DFT-PBEsol predicts that barium manganese arsenide (#139) (biaxial ε$_∥$ = -1%, (001) plane) (remark: doubtful) has a density of states within about 0.2 eV of the Fermi energy of 0.245 states/eV per atom. DFT-PBEsol predicts that Pt4CoAl3 (P3m1) has a ΔH$_f$ of -0.54 eV per atom. DFT-PBE predicts that MnCoNi2 (Pmmm) has a density of states within about 0.4 eV of the Fermi energy of 1.248 states/eV per atom and a maximum atom-resolved spin moment of 2.782 Bohr magnetons. r2SCAN+D3(BJ) gives W4S3Se4Te (Cm) a volume per atom of 20.3 Å³/atom. PBE+U gives BaSrCoNiO$_5$ (#47) (remark: doubtful: the run may have ended in a false, metastable or unconverged electronic or spin state) a net magnetization of 0.55 μB per atom. HSE06@PBE gives YLuSi$_2$O$_7$ (#12) (under biaxial strain of -1.5% in the (100) plane, other dimensions fixed) a computed E$_g$ of 6.82 eV. DFT (LDA) predicts that fcc aluminum (under 3 GPa pressure) has a density of states within about 0.2 eV of the Fermi energy of 0.376 states/eV per atom and a ⟨v$_F$⟩ of 14.91 10⁵ m/s. DFT-PBE gives Sc$_3$Co$_2$Ge$_3$ (#63) a cell length a of 4.048 angstrom, a b-axis lattice constant of 9.881 angstrom and a cell length c of 13.29 angstrom. When Sc3Co2Ge3 (Cmcm) is measured, a = 4.078, b = 9.93, c = 13.243 Å (diffraction, on the paper's own axes). DFT (r2SCAN) predicts that yttrium scandate (#148) has a ΔH$_f$ of -3.86 eV per atom. MACE-MPA-0+D3(BJ) (machine-learned potential) predicts that W4S7Se (Pm) (-2.4% biaxial strain in the (001) plane, other dimensions held) has a total energy per atom referenced to zero strain of 21.85 meV atom⁻¹ and an average in-plane stress (tensile positive) of -8.735 GPa. LAK predicts that a sheet of Ba3SnO4 (-1% uniaxial strain along a shortest lattice vector) has a computed E$_g$ of 0.34 eV. DFT-PBEsol gives Si3C2Ge (P3m1) (at 5 GPa) a cell length a of 3.018 angstrom, a cell length c of 19.09 angstrom, a theoretical density of 3.992 g/cc, an average nearest-neighbor distance ⟨d$_{NN}$⟩ of 2.027 angstrom, a shortest bond length from Ge to its first coordination sphere of 2.433 angstrom and a maximum first-shell Ge–neighbour separation r$_{max}$ of 3.018 angstrom. DFT (r2SCAN) gives Si$_4$GeSn$_3$ (#3) (uniaxial [010] strain of +1%) a volume per atom of 25.6 Å³/atom. DFT-PBEsol predicts that NbHfGa$_6$ (#12) (constrained to the NbVGa$_6$ lattice) has an average nearest-neighbor distance ⟨d$_{NN}$⟩ of 2.635 angstrom and an average distance from the Hf site to its 12 nearest neighbors of 2.790 angstrom. MACE-MPA-0 (machine-learned potential) gives sodium iodide (#225) (ε = -4.5% along [111], all other strain components zero) (remark: without LO-TO splitting) a highest Γ-point phonon frequency of 112 cm-1. As measured, NaI (Fm-3m) has a highest zone-centre phonon of 115 cm⁻¹ (film, far-infrared transmission). DFT-PBEsol gives RuCo (P3m1) a density of states within about 0.2 eV of the Fermi energy of 1.021 states/eV per atom, an electron spin polarization in an energy window around E$_F$ of -11.10 % and a maximum atom-resolved spin moment of 1.392 Bohr magnetons. PET-OMat-S (machine-learned potential) predicts that wurtzite silicon carbide has a G$_H$ of 187.2 GPa, an E$_{VRH}$ of 432.6 GPa, an energy relative to the R-3m phase of -291.5 meV atom⁻¹, a Voigt-Reuss-Hill Poisson ratio ν$_{VRH}$ of 0.155, a H$_V$ (empirical estimate) of 28.27 GPa and a longitudinal wave velocity of the polycrystalline aggregate of 12.03 km s⁻¹. As measured, SiC (6-layer polytype, P63mc) has a Vickers hardness of 23.4 GPa (ceramic, hot pressed 2000 C with 0.83 wt% Al additive, mostly 6H). As measured, SiC (alpha, P63mc) has a Poisson's ratio of 0.142 (ceramic, 298 K, sintered, >98 wt% SiC, bulk density 3.14-3.18 g/cm3). As measured, SiC (phase not stated) has a shear modulus of 181 GPa (ceramic, 99.99% pure) and a Young's modulus of 450 GPa (ceramic, 298 K). As measured, SiC (α, P63mc) has a longitudinal speed of sound of 12200 m/s, or 12.2 km/s (ceramic). optB88-vdW gives Pb2ZrSnO6 (Pmm2) an orientationally averaged effective hole mass (harmonic average) of 0.694 mₑ. DFT (LDA) predicts that hafnium orthosilicate (#119) (biaxial ε$_∥$ = +0.75%, (001) plane) has a low-frequency dielectric constant of 16.2. Measurements on unstrained HfSiO4 (amorphous) find a static permittivity of 15. MACE-MPA-0 (machine-learned potential) gives Sn$_4$Se$_3$S (#221) a longitudinal wave velocity of the polycrystalline aggregate of 3.674 km s⁻¹, a polycrystalline transverse sound velocity of 1.876 km s⁻¹ and a Debye temperature derived from elastic moduli of 208.3 K. DFT-PBEsol gives GaAlN2 (R3m) (remark: without LO-TO splitting) a highest Γ-point phonon frequency of 705 cm-1. GFN1-xTB (tight binding) gives SnSi4Ge5 (Cm) a softest optical mode frequency at q = 0 (negative if unstable) of 46.01 cm-1. DFT-PBEsol gives Ni2HfTiO6 (R3) (+1.6% biaxial strain in the (0001) plane) a volume per atom of 10.6 Å³/atom. PET-OMAD-S (machine-learned potential) predicts that L10 NiCu (P4/mmm) (+4.5% biaxial strain in the (100) plane) has a volume per atom of 11.4 Å³/atom. DFT-PBE predicts that BaSrGe$_2$O$_6$ (#123) has a ΔH$_f$ of -2.11 eV per atom. hybrid DFT (HSE06) gives a sheet of WMoSe3Te a computed smallest direct gap of 1.848 eV. DFT-PBEsol gives Na2TeO3 (Pma2) (+1.5% uniaxial strain along [100]) a cell length a of 10.75 angstrom, a b-axis lattice constant of 4.802 angstrom, a cell length c of 3.695 angstrom, a theoretical density of 3.856 g/cc, an average nearest-neighbor distance ⟨d$_{NN}$⟩ of 2.044 angstrom and a shortest bond length from Na to its first coordination sphere of 2.316 angstrom. DFT-PBEsol gives Zn$_3$S$_2$Se (#156) (under 3 GPa pressure) a computed smallest direct gap of 1.634 eV. PET-OMat-S (machine-learned potential) predicts that Co$_3$Cu$_3$Cd$_2$N$_2$ (#115) (biaxial ε$_∥$ = +2.4%, (001) plane) has a volume per atom of 12.2 Å³/atom. DFT-PBEsol gives Ag$_5$InSnSb (#25) (biaxial ε$_∥$ = -3%, (001) plane) a strain along the (001) plane normal of 6.469 %. DFT (LDA) gives CdZnSi$_2$O$_6$ (#15) (remark: doubtful: it includes the strain energy of another functional's geometry) a ΔH$_f$ of -2.43 eV per atom. SevenNet-0+D3(BJ) (machine-learned potential) predicts that cubic NaTaO3 (Pm-3m) (+1.5% uniaxial strain along [001]) has a softest optical mode frequency at q = 0 (negative if unstable) of -118.0 cm-1.